{"formula": "Al3Hf2C4", "sg": "P63/mmc, #194", "case": "under +5.4% shear between [0001] and [1-100]", "xc": "LDA", "calculated electronic band gap [eV]": 0.0}
{"formula": "MgCdZn2S4", "sg": "P3m1", "case": "+2% biaxial strain in the (0001) plane, other dimensions held", "xc": "r²SCAN", "mean nearest-neighbour (NN) spacing [angstrom]": 2.402, "shortest Zn–neighbor distance in the first coordination shell [angstrom]": 2.346, "d_max from Zn to its first coordination shell [angstrom]": 2.427}
{"formula": "SnPdCu2", "sg": "Fm-3m, #225", "xc": "r²SCAN", "remark": "doubtful", "ΔEf [eV per atom]": -0.1}
{"formula": "CoMnLi2As2", "sg": "P-4m2, #115", "xc": "LDA", "remark": "doubtful", "magnetic moment per atom [Bohr magnetons per atom]": 0.2}
{"formula": "CoTe", "sg": "P63/mmc", "xc": "PBE", "lowest zone-center optical phonon frequency (negative if imaginary) [cm⁻¹]": 97.46}
{"formula": "Ni3CoSi8", "sg": "Pmmm, #47", "case": "under biaxial strain of -0.75% in the (001) plane", "xc": "r²SCAN", "DOS near EF (about ±0.4 eV) [states/eV per atom]": 0.150, "E_strained − E_unstrained [meV/atom]": 1.660, "average in-plane stress (σxx + σyy)/2 (tensile > 0) [GPa]": -2.829}
{"formula": "ordered Ga0.5Al0.5As0.5Sb0.5", "sg": "P3m1, #156", "case": "under +5.4% shear between [1-100] and [0001]", "xc": "LAK", "E_strained − E_unstrained [meV/atom]": 7.862, "shear stress component [GPa]": 1.662}
{"formula": "CuPt-ordered InGaSb2", "sg": "R3m", "xc": "PET-OMAD-S (machine-learned potential)", "remark": "without LO-TO splitting", "highest phonon wavenumber at q = 0 (without LO–TO splitting) [cm⁻¹]": 201}
{"formula": "ZrSiC2", "sg": "P3m1, #156", "xc": "MACE-MPA-0 (machine-learned potential)", "C44 [GPa]": 12.99}
{"formula": "InGaAl2Sb4", "sg": "P1", "case": "Cm order with 54% unlike pairs", "xc": "PET-OMAD-S+D3(BJ) (machine-learned potential)", "mean atomic volume [Å3/atom]": 29}
{"formula": "ordered MgS0.5Se0.25Te0.25", "sg": "P2/m, #10", "xc": "PBE", "ΔE vs. Cmmm order [meV/atom]": -24.18}
{"formula": "ordered Hf0.5Ti0.5O2", "sg": "I-4m2, #119", "experiment": "Hf0.5Ti0.5O2 (orthorhombic, Pbcn): optical gap = 3.42 eV (film, as deposited, indirect allowed transition, XPS Hf:Ti 0.48:0.52, optical absorption)", "xc": "GW (G₀W₀@PBE)", "calculated electronic band gap [eV]": 4.0}
{"formula": "CrCl3", "case": "sheet, on the lattice of CrBr3", "xc": "RPBE", "valence band maximum below the vacuum level [eV]": 6.9}
{"formula": "ordered Sr0.5Ca0.5PbO3", "sg": "I-42m, #121", "xc": "PBEsol", "mean atomic volume [Å3/atom]": 14}
{"formula": "AlCu2Co", "sg": "R3m, #160", "xc": "PET-OMat-S (machine-learned potential)", "ΔEf [eV per atom]": 0.0}
{"formula": "Ni2CoFe3", "sg": "C2/m, #12", "case": "-1% strain applied along the [001] axis", "xc": "EAM (force field)", "mean atomic volume [Å3/atom]": 11}
{"formula": "wurtzite gallium monophosphide", "sg": "P63mc, #186", "case": "under biaxial strain of +2% in the (10-10) plane", "experiment": "unstrained GaP (F-43m): volume = 20.24 Å³/atom (diffraction)", "xc": "LDA", "mean atomic volume [Å3/atom]": 21}
{"formula": "ordered Zr0.6Ti0.4O2", "sg": "C2/m, #12", "xc": "MACE-MPA-0 (machine-learned potential)", "mean atomic volume [Å3/atom]": 11}
{"formula": "ordered Na0.5Li0.5CuS", "sg": "Immm, #71", "xc": "PBEsol", "remark": "doubtful", "mh* (harmonic average over directions) [m_0]": 1.095}
{"formula": "GeScSb3S7", "sg": "P3m1", "case": "-3% uniaxial strain along [0001]", "xc": "r2SCAN+rVV10", "E_strained − E_unstrained [meV/atom]": 2.931, "uniaxial stress σ (positive in tension) [GPa]": -1.435}
{"formula": "ordered Ge0.2Si0.8C", "sg": "P3m1, #156", "case": "constrained to the SnSi4C5 lattice", "xc": "PET-MAD-S 1.6 (machine-learned potential)", "bulk modulus [GPa]": 158}
{"formula": "ordered AlAs0.25Sb0.75", "sg": "Amm2, #38", "xc": "PET-OMAD-S (machine-learned potential)", "bulk modulus [GPa]": 53}
{"formula": "GaIn5Te2Se4", "sg": "P3m1, #156", "case": "under biaxial strain of +1.2% in the (0001) plane", "xc": "PBE+D3(BJ)", "E_strained − E_unstrained [meV/atom]": 1.798, "average in-plane stress (σxx + σyy)/2 (tensile > 0) [GPa]": 0.797}
{"formula": "cobalt diantimonide", "sg": "Pa-3, #205", "xc": "MACE-MPA-0 (machine-learned potential)", "Debye temperature from elastic constants [K]": 261.5}
{"formula": "zirconium diantimonide", "sg": "Fddd, #70", "case": "under biaxial strain of -2.25% in the (100) plane", "xc": "WC", "DOS near EF (about ±0.2 eV) [states/eV per atom]": 0.628}
{"formula": "NiPtCo2Si4", "sg": "Pm, #6", "case": "under biaxial strain of -1% in the (001) plane", "xc": "PBEsol", "DOS near EF (about ±0.2 eV) [states/eV per atom]": 0.260, "E_strained − E_unstrained [meV/atom]": 2.891, "average in-plane stress (σxx + σyy)/2 (tensile > 0) [GPa]": -3.701}
{"formula": "Mn2BiScO6", "sg": "R3, #146", "case": "+3.6% strain applied along the [0001] axis", "xc": "PBE", "magnetic moment per atom [Bohr magnetons per atom]": 0.8}
{"formula": "Be", "sg": "P63/mmc", "xc": "PET-MAD-S 1.6 (machine-learned potential)", "lowest zone-center optical phonon frequency (negative if imaginary) [cm⁻¹]": 464.0}
{"formula": "MoNb", "sg": "Cmmm, #65", "case": "under biaxial strain of +1.5% in the (100) plane", "xc": "r²SCAN", "remark": "without LO-TO splitting", "highest phonon wavenumber at q = 0 (without LO–TO splitting) [cm⁻¹]": 233}
{"formula": "ordered BiSbS1.5TeSe0.5", "case": "two-dimensional (2D) nanosheet", "xc": "HSE06@PBE", "calculated smallest direct gap [eV]": 1.343}
{"formula": "MnZn3", "sg": "Pm-3m, #221", "xc": "LDA", "remark": "not the ground state", "magnetic moment per atom [Bohr magnetons per atom]": 0.5}
{"formula": "zinc silicon nitride", "sg": "P21/c, #14", "case": "at a pressure of 5 GPa", "xc": "LDA", "enthalpy with the R3m phase taken as zero [meV/atom]": -186.2}